How well do first-principles methods describe ThSi2 (P6/mmm)?

### Density
| source | value | notes |
|---|---|---|
| r2SCAN+rVV10 | 7.87 g/cm³ | calculated |
| r²SCAN | 7.81 g/cm³ | calculated |
| PBE | 7.79 g/cm³ | calculated |
| expt. | 7.78 g/cm³ | β, hexagonal, theoretical (X-ray) density |
| expt. | 7.828 g/cm³ | hexagonal, X-ray |

### Formation energy
| source | value | notes |
|---|---|---|
| PBE0 | -0.655 eV/atom | calculated |
| PBE | -0.619 eV/atom | calculated |
| r2SCAN0 | -0.664 eV/atom | calculated |
| BEEF-vdW | -0.611 eV/atom | calculated |
| HSE06 | -0.654 eV/atom | calculated |
| LDA | -0.667 eV/atom | calculated |
| r2SCAN-L | -0.576 eV/atom | calculated |
| AM05 | -0.716 eV/atom | calculated |
| rev-vdW-DF2 | -0.61 eV/atom | calculated |
| vdW-DF3-opt2 | -0.617 eV/atom | calculated |
| RPA, on the r2SCAN structure | -0.47 eV/atom | calculated |
| PBEsol | -0.685 eV/atom | calculated |
| r²SCAN | -0.628 eV/atom | calculated |
| B3LYP | -0.42 eV/atom | calculated |
| expt. | -174.1 kJ/mol, or -0.6015 eV/atom | formation enthalpy, hexagonal, 298 K |

### Lattice constant c
| source | value | notes |
|---|---|---|
| OFR2 | 4.129 Å | calculated |
| PBE0 | 4.156 Å | calculated |
| r²SCAN | 4.178 Å | calculated |
| HSE06 | 4.157 Å | calculated |
| PBEsol | 4.119 Å | calculated |
| LDA | 4.108 Å | calculated |
| PBE | 4.159 Å | calculated |
| AM05 | 4.11 Å | calculated |
| r2SCAN+D4 | 4.169 Å | calculated |
| r2SCANh | 4.175 Å | calculated |
| optB86b-vdW | 4.143 Å | calculated |
| vdW-DF-cx | 4.129 Å | calculated |
| vdW-DF2 | 4.247 Å | calculated |
| rev-vdW-DF2 | 4.144 Å | calculated |
| expt. | 4.126 Å | X-ray diffraction |

### Band gap
| source | value | notes |
|---|---|---|
| r²SCAN | 0.00 eV | calculated |
| r2SCAN+rVV10 | 0.00 eV | calculated |
| PBEsol | 0.00 eV | calculated |
| HSE06 | 0.00 eV | calculated |
| PBE | 0.00 eV | calculated |
| GAM | 0.00 eV | calculated |
| LDA | 0.00 eV | calculated |
| HISS | 0.00 eV | calculated |
| r2SCAN+SOC | 0.00 eV | calculated |
| expt. | 0 eV | β, a metal, no gap |

### Volume
| source | value | notes |
|---|---|---|
| LDA | 19.59 Å³/atom | calculated |
| PBE0 | 20.21 Å³/atom | calculated |
| r2SCAN+D4 | 20.21 Å³/atom | calculated |
| HSE06 | 20.2 Å³/atom | calculated |
| PBE | 20.48 Å³/atom | calculated |
| r2SCAN+SOC | 20.36 Å³/atom | calculated |
| vdW-DF-cx | 20.13 Å³/atom | calculated |
| vdW-DF3-opt2 | 20.3 Å³/atom | calculated |
| r²SCAN | 20.42 Å³/atom | calculated |
| PBEsol | 19.91 Å³/atom | calculated |
| GAM | 18.51 Å³/atom | calculated |
| optB88-vdW | 20.74 Å³/atom | calculated |
| B3LYP | 21.13 Å³/atom | calculated |
| the RPA on the volume (on r2SCAN's orbitals) | 20.28 Å³/atom | calculated |
| expt. | 20.38 Å³/atom | diffraction |
| expt. | 19.35 Å³/atom | diffraction |

### Superconducting temperature
| source | value | notes |
|---|---|---|
| isotropic Eliashberg theory in PBEsol | 0.2 K | calculated |
| anisotropic Eliashberg theory in r2SCAN | 0.7 K | calculated |
| isotropic Eliashberg theory in r2SCAN | 0.5 K | calculated |
| anisotropic Eliashberg theory in PBEsol | 0.3 K | calculated |
| expt. | 2.4 K | β |
| expt. | 2.41 K | β, C32 |